First-principles data

| Compound | Symmetry | System | expt. | Functional | Remark | Result |
|---|---|---|---|---|---|---|
| monoclinic C20H8Cl4N2 | P21/c | at 3 GPa | - | r²SCAN+D3(BJ) | without LO-TO splitting | highest Γ-point phonon frequency 3258 cm-1 |
| monoclinic Zn5SrTe6 | C2/m | - | - | DFT-PBEsol | doubtful: the gap is so narrow that the bands may be inverted | electron band mass 0.34 m₀ |
| CoAgAl6 | R-3 | - | - | DFT (r2SCAN) | - | atomic volume 18.4 A^3/atom |
| orthorhombic MnB4 | Immm | +2.4% biaxial strain in the (100) plane | - | DFT (r2SCAN) | - | calculated band gap 0.00 eV |
| tetragonal InCoHf2 | P4/mmm | spins alternating (110) planes | - | DFT (r2SCAN) | - | electronic density of states near the Fermi level (within about 0.4 eV) 0.770 states/eV per atom; maximum local spin moment 1.274 Bohr magnetons |
| WN | Pnma | - | - | WC | - | electronic density of states near the Fermi level (within about 0.4 eV) 0.406 states/eV per atom |
| trigonal InZnCsCl6 | P312 | - | - | WC | - | calculated band gap 3.74 eV |
| rhombohedral Ni3MnHf2 | R-3m | spins parallel | - | SCAN+rVV10 | - | electronic density of states near the Fermi level (within about 0.4 eV) 0.707 states/eV per atom; spin polarization near E_F -25.53 %; maximum local spin moment 2.962 Bohr magnetons |
| tetragonal NiPO4 | I41/a | at 6 GPa | - | DFT (r2SCAN) | - | net spin moment 0.50 μB/atom |
| tetragonal CHN | - | - | - | HSE06+D3 | doubtful: two programs disagree under rVV10 | atomic volume 13.9 A^3/atom |
| LuNb2Al4 | I4/mmm | - | - | hybrid DFT (HSE06) | - | C33 252.6 GPa; C44 86.11 GPa; Poisson's ratio (Hill) 0.214; polycrystalline P-wave velocity 6.279 km/s; transverse sound velocity v_t of the polycrystalline aggregate 3.785 km/s; elastic Debye temperature θ_D 474.1 K |
| orthorhombic AuCuPt2Mn4 | C222 | - | - | DFT (r2SCAN) | - | net spin moment 0.01 μB/atom |
| RbKSc2S4 | P-6m2 | - | - | DFT (LDA) | - | electron band mass 0.60 m₀ |
| rhombohedral Pb7Se3Te4 | R-3m | R-3m order with 43% unlike pairs | - | DFT (r2SCAN) | doubtful | electron band mass 0.15 m₀ |
| rhombohedral SnSr2I6 | R-3m | - | - | hybrid DFT (HSE06) | - | calculated band gap 2.49 eV |
| Mg4CuGa | I422 | +0.8% biaxial strain in the (110) plane | - | vdW-DF-cx | - | electronic density of states near the Fermi level (within about 0.2 eV) 0.365 states/eV per atom; avg. in-plane stress (+ = tension) 0.866 GPa |
| alpha-quartz GeO2 | P3121 | +1.5% uniaxial strain along [1-100], other dimensions held | - | GLLB-SC | - | electron band mass 0.47 m₀ |
| orthorhombic AgLaBaS3 | Cmcm | - | - | DFT-PBEsol | - | formation enthalpy -1.73 eV per atom |
| AgCd2GaS4 | Pmn21 | -4.5% biaxial strain in the (001) plane, other dimensions held | - | GLLB-SC | - | directionally averaged hole effective mass (harmonic mean) 0.543 m₀ |
| tetragonal InRu4Lu5 | P4/mmm | on the lattice of Sc5Ru4In | - | DFT-PBEsol | - | bulk modulus K 181 GPa |
| orthorhombic Pt3Mg5 | Cmmm | - | - | hybrid DFT (HSE06) | - | electronic density of states near the Fermi level (within about 0.2 eV) 0.247 states/eV per atom |
| D022 Al3V | I4/mmm | - | a = 3.78, c = 8.321 Å (diffraction) | DFT-PBEsol | - | D_calc 3.797 g/cc; average distance from each atom to its closest neighbor 2.644 Å; a 3.739 Å; c lattice constant 8.249 Å; mean distance between the aluminum site and the 12 closest atoms 2.737 Å |
| tetragonal NiCaO2 | P4/mmm | at 4 GPa | - | DFT (r2SCAN) | - | electronic density of states near the Fermi level (within about 0.2 eV) 0.461 states/eV per atom; average v_F 2.335 10⁵ m/s; spin polarization near E_F -57.86 %; maximum local spin moment 0.412 Bohr magnetons |
| TaNb2VO10 | Cm | - | - | DFT (r2SCAN) | - | shortest Nb–X distance (X in the first shell) 1.865 Å; maximum distance from Nb to its first-shell neighbors 2.234 Å |
| K2CdSiTe4 | Fmm2 | +1.5% biaxial strain in the (010) plane | - | hybrid DFT (HSE06) | - | a 12.42 Å; unit-cell edge length b 12.23 Å; c lattice constant 21.84 Å; D_calc 4.380 g/cc; average distance from each atom to its closest neighbor 2.866 Å; shortest K–X distance (X in the first shell) 3.563 Å |
| rhombohedral CrCoH6 | R-3 | - | - | DFT (r2SCAN) | - | formation enthalpy 0.15 eV per atom |
| monoclinic Cu3ZnMg2Sr2Si4 | Cm | - | - | DFT (r2SCAN) | - | calculated band gap 0.00 eV |
| rhombohedral Hf3N2 | R-3c | - | - | revTPSS | doubtful: it includes the strain energy of another functional's geometry | formation enthalpy -1.53 eV per atom |
| tetragonal SnScO | P4/nmm | - | - | DFT-PBEsol | - | formation enthalpy -2.14 eV per atom |
| cubic SnPtZr6 | Pm-3 | - | - | DFT-PBEsol | - | formation enthalpy -0.53 eV per atom |
| monoclinic Al5Cu3 | C2/m | - | - | SevenNet-0 (machine-learned potential) | - | atomic volume 14.2 A^3/atom |
| monoclinic Zn2PbMgSe2S2 | Cm | - | - | DFT-PBEsol | - | ε_s 16.3 |